Task: estimate the DFT-LDA result for SnSi11 (P3m1) (remark: doubtful).
Answer: density of states within about 0.4 eV of the Fermi level 0.065 states/eV per atom

Q: What does DFT (PBE) give for GeN2OSi (Cm) (under uniaxial strain of -3% in the [100] direction)?
A: The calculated band gap is 3.46 eV.

Q: What does DFT (PBE) give for Co5Cu3 (P-6m2) (+2.4% (0001) biaxial strain, out-of-plane dimension fixed)?
A: The calculated band gap is 0.00 eV.

Q: What does DFT (PBE) give for Co3IrSi4 (R3)?
A: The bulk modulus is 226 GPa.

Q: What does DFT (PBEsol) give for Li2N2Zr (P-3m1)?
A: The elastic constant C33 is 205.6 GPa, the elastic constant C44 is 108.4 GPa, the Poisson's ratio (Hill average) is 0.169, the longitudinal speed of sound in a polycrystal is 8.233 km/s, the transverse speed of sound in a polycrystal is 5.198 km/s and the elastic Debye temperature is 790.9 K.

Task: estimate the r2SCAN meta-GGA result for Br6Cs2PbZn (P4/mmm).
Answer: hole mass (harmonic mean over directions) 0.232 m_e

Task: estimate the DFT (PBE) result for NiAgCu2 (P4mm).
Answer: resistivity times mean free path, ρλ (along c) 9.969 10⁻¹⁶ Ω m²

Task: estimate the r2SCAN meta-GGA result for Co2ZnO3 (C2/m) (spins ferromagnetic).
Answer: largest spin moment on one atom 2.610 μB

Task: estimate the r2SCAN+D3(BJ) result for α-BeCl2 (+2% (100) biaxial strain, out-of-plane dimension fixed) (remark: without LO-TO splitting).
Answer: highest zone-center phonon 682 cm-1

Task: estimate the PET-OMat-S (machine-learned potential) result for Al3InN6Sc2 (Cm) ((001) plane strained biaxially by -4.5%).
Answer: volume 10.2 Å³/atom

Q: What does GFN1-xTB (tight binding) give for 8H-CSi ((0001) plane strained biaxially by +0.75%)?
A: The hole mass (harmonic mean over directions) is 0.890 m_e, the energy relative to the unstrained cell is 1.931 meV/atom and the mean in-plane stress, positive in tension is 3.607 GPa.
When unstrained CSi (α, P63mc) is measured, the hole mass is 1 m_e (weighted average).

Q: What does HSE06@PBE give for Ga3AlN4 (Amm2) (+1% uniaxial strain along [010])?
A: The calculated band gap is 3.49 eV.
When Al0.25Ga0.75N (alloy) is measured, the optical gap is 4.2 eV (film, nanostructure, 10 K, approximate absorption edge, waveguide layer in GaN quantum dot heterostructure, photoluminescence excitation).

Task: estimate the DFT (PBEsol) result for Co2Zr (Fd-3m) (+1.5% (001) biaxial strain, out-of-plane dimension fixed).
Answer: density of states within about 0.2 eV of the Fermi level 1.304 states/eV per atom, energy relative to the unstrained cell 8.034 meV/atom and mean in-plane stress, positive in tension 6.533 GPa

Task: estimate the DFT (PBEsol) result for Au4BaBi4Hf2Sr (R3m).
Answer: density of states within about 0.4 eV of the Fermi level 0.490 states/eV per atom

Task: estimate the DFT (PBEsol) result for CuMnO2 (P-1) (+4.5% biaxial strain in the (001) plane, other dimensions held).
Answer: mean distance to the nearest neighbour 1.865 Å, shortest distance from Mn to its first shell of neighbours 1.939 Å and longest distance from Mn to its first shell of neighbours 1.959 Å

Q: What does DFT (PBE) give for GeSi2 (Cm)?
A: The hole mass (harmonic mean over directions) is 0.249 m_e.

Q: What does DFT (PBEsol) give for AsAuBr6Cs2 (Fm-3m) (fixed Cs2AuAsCl6 cell)?
A: The mean distance to the nearest neighbour is 2.766 Å and the mean distance from the Br site to its 2 nearest neighbours is 2.572 Å.

Task: estimate the r2SCAN meta-GGA result for IMgS2Sc (I-4m2).
Answer: lattice constant a 4.268 Å, lattice constant c 14.75 Å, density 3.217 g/cm³, mean distance to the nearest neighbour 2.563 Å, shortest distance from S to its first shell of neighbours 2.441 Å and longest distance from S to its first shell of neighbours 2.471 Å

Q: What does DFT (PBE) give for LiRbSe (F-43m)?
A: The formation energy is -0.87 eV/atom.

Task: estimate the SevenNet-l3i5 (machine-learned potential) result for InGa3O6 (Cm) (-1% biaxial strain in the (010) plane).
Answer: volume 11.7 Å³/atom

Task: estimate the PET-OMAD-S (machine-learned potential) result for Li7O6Sb (R3).
Answer: volume 9.3 Å³/atom
As measured, it has a volume of 9.05 Å³/atom (diffraction).

Q: What does DFT (PBEsol) give for Cu2TiZr (Amm2)?
A: The lattice constant a is 4.035 Å, the lattice constant b is 3.023 Å, the lattice constant c is 10.21 Å, the density is 7.101 g/cm³, the mean distance to the nearest neighbour is 2.570 Å and the shortest distance from Zr to its first shell of neighbours is 2.695 Å.

Task: estimate the rev-vdW-DF2 result for BiO6Sn2Ta (Pmm2) (remark: doubtful).
Answer: hole mass (harmonic mean over directions) 2.104 m_e

Task: estimate the PET-MAD-S 1.6+D3(BJ) (machine-learned potential) result for Mo2SeTe3 (P3m1) (under uniaxial strain of +1% in the [11-20] direction) (remark: without LO-TO splitting).
Answer: highest zone-center phonon 312 cm-1